PBEsol gives monoclinic VTiNb2O8 (No. 8) (-0.75% uniaxial strain along [010]) a maximum local spin moment of 1.644 Bohr magnetons, an E_strain of 0.326 meV per atom and a σ_uniaxial (tensile > 0) of -1.679 GPa.
HSE06 gives trigonal Ga2InAs2Sb (No. 156) a calculated E_g of 0.00 eV.
When unstrained NaI (Fm-3m) is measured, the electronic permittivity is 2.93 (square of refractive index) and the refractive index is 1.7745 (at 589 nm, 298 K). PBEsol gives NaI (Fm-3m) (+2.4% biaxial strain in the (110) plane) a lowest optical phonon frequency at Γ (imaginary shown as negative) of 95.31 cm^-1, an average high-frequency dielectric constant of 3.433 and an orientationally averaged refractive index in the long-wavelength limit of 1.853.
When HfO2 (P21/c) is measured, the formation enthalpy is -1145 kJ/mol (298 K, Barin thermochemical tables). LDA predicts that monoclinic hafnium oxide (remark: doubtful: it includes the strain energy of another functional's geometry) has a formation energy per atom of -3.90 eV atom⁻¹.